Calculated properties

PBEsol gives tetragonal Cs₂PbF₂I₄ [#139] (remark: doubtful: the gap is so narrow that the bands may be inverted) an electron band mass of 0.34 m_e. HSE06 predicts that tetragonal PtAlIn [#129] has a ΔHf of -0.80 eV atom⁻¹. MACE-MPA-0 (machine-learned potential) gives trigonal WMo₃S₂Se₆ [#156] (remark: doubtful: it includes the strain energy of another functional's geometry) a ΔHf of -0.67 eV atom⁻¹. PBEsol gives Cs4NiPtSe4 [Cm] a crystal density of 5.799 g cm⁻³, a mean nearest-neighbour distance of 2.869 angstrom, a unit-cell edge length a of 12.93 angstrom, a b of 3.738 angstrom, a unit-cell edge length c of 13.05 angstrom and a β (conventional cell) of 90.59 deg. HSE06 gives rhombohedral LuGaB₂O₆ [#148] (-1.5% biaxial strain in the (0001) plane) a calculated band gap Eg of 6.90 eV. r²SCAN predicts that tetragonal Ta₂MnPd₉ [#139] (I4/mmm order with 56% unlike pairs) has a ΔHf of -0.48 eV atom⁻¹. r²SCAN gives tetragonal NiCo₄ [#139] an average volume per atom of 10.8 Å³ per atom. HSE06 gives tetragonal RhAg₆ [#139] a calculated band gap Eg of 0.00 eV. MVS predicts that trigonal Pb₂Hg₂SSe₃ [#156] has an electron band mass of 0.37 m_e. HSE06 gives cubic K₂RbAsF₆ [#225] a crystal density of 2.898 g cm⁻³, a mean nearest-neighbour distance of 2.351 angstrom, a unit-cell edge length a of 9.314 angstrom and an average distance from the K site to its 12 nearest neighbors of 3.306 angstrom. MACE-MPA-0 (machine-learned potential) gives rhombohedral Cr₂GaN [#166] a Voigt–Reuss–Hill shear modulus of 62.25 GPa, a Young's modulus E in the Hill approximation of 161.2 GPa, a structural energy difference relative to the P63/mmc form of 13.19 meV atom⁻¹, a ν_VRH of 0.295, a speed of sound (longitudinal, polycrystalline) of 5.489 km s⁻¹ and a polycrystalline shear wave velocity of 2.961 km s⁻¹. HSE06 gives tetragonal CuZnHgBSe₄ [#82] (-0.5% uniaxial strain along [100]) an electron band mass of 0.13 m_e. MEAM (force field) gives monoclinic Mn₆Fe₃Co₂Ni [#9] a bulk modulus K of 163 GPa. r²SCAN+D3(BJ) predicts that trigonal Hf₂Sn₃Te₁₀ [#164] (-2% biaxial strain in the (0001) plane) has an average volume per atom of 31.2 Å³ per atom. PBEsol gives tetragonal Np₂Pt₂Tl [#127] (remark: not the ground state) an average volume per atom of 21.5 Å³ per atom. B3LYP gives trigonal Hg₃Zn₃Se₄Te₂ [#156] (+3% biaxial strain in the (0001) plane) (remark: doubtful: the k-mesh, or the interpolation on it, may be too coarse) a calculated smallest direct gap of 0.403 eV. SevenNet-0 (machine-learned potential) predicts that trigonal HfZr₃Pb₂As₂ [#156] has a Voigt–Reuss–Hill shear modulus of 24.74 GPa, a Young's modulus E in the Hill approximation of 68.48 GPa, a second-order elastic constant C11 of 111.8 GPa, a second-order elastic constant C12 of 88.05 GPa, a second-order elastic constant C13 of 87.98 GPa and a second-order elastic constant C33 of 138.0 GPa. HSEsol gives YScAl4N6 [Pm] (-1.2% uniaxial strain along [001]) a calculated band gap Eg of 2.34 eV. Experiment gives unstrained Nb (Im-3m) a volume of 17.98 Å³/atom (diffraction). r²SCAN predicts that cubic Nb [#229] (-2% uniaxial strain along [001]) has an average volume per atom of 17.9 Å³ per atom. PBEsol predicts that rhombohedral Sc₆WO₁₂ [#148] (+2.4% biaxial strain in the (0001) plane) (remark: doubtful) has an electron band mass of 4.68 m_e. PBEsol predicts that Hg4ZnSeTe4 [I-4m2] (+2% biaxial strain in the (001) plane, other dimensions held) has a strain energy per atom of 7.209 meV atom⁻¹ and an average in-plane normal stress (+ tensile, − compressive) of 1.756 GPa. HSE06 predicts that tetragonal Li₂MnSiSe₄ [#121] has a total magnetic moment per atom of 0.62 μB per atom. PBEsol predicts that orthorhombic Co₃Zn [#44] has a ΔHf of 0.05 eV atom⁻¹. r²SCAN gives cubic PtMg₇ [#225] a crystal density of 3.859 g cm⁻³, a mean nearest-neighbour distance of 3.029 angstrom, a unit-cell edge length a of 8.566 angstrom and an average distance from the Mg site to its 12 nearest neighbors of 3.029 angstrom. r²SCAN gives tetragonal HfPd₈ [#139] an average volume per atom of 15.3 Å³ per atom. r²SCAN+SOC predicts that rhombohedral LaNiO₃ [#167] (-1.2% uniaxial strain along [1-100]) (remark: doubtful: the cells may differ in a second way, such as a distortion that only some of them made, so their differences needn't come from the stated change) has a strain energy per atom of -0.007 meV atom⁻¹ and a uniaxial normal stress (compression negative) of -0.038 GPa. PBEsol gives MgCd2Te3 [C2] (+4.5% shear strain between [100] and [010]) (remark: doubtful) a directional harmonic mean hole mass ⟨1/mh*⟩⁻¹ of 0.374 m_e. PBEsol predicts that Mg2CdZnO4 [Pm] (remark: without LO-TO splitting) has a highest Γ-point phonon frequency of 588 1/cm. As measured, WSnO4 (P213) has a band gap of 2.6 eV (β, cubic). HSE06 gives cubic WSnO₄ a calculated smallest direct gap of 4.595 eV. HSE06 predicts that trigonal TiSnPtS₆ [#163] (on the lattice of HfSnPtS6) has a calculated band gap Eg of 1.46 eV. r²SCAN+rVV10 gives rhombohedral Sc₄Pt₃In [#166] a ΔHf of -1.11 eV atom⁻¹. MEAM (force field) predicts that orthorhombic Si₁₃C [#44] has a bulk modulus K of 105 GPa.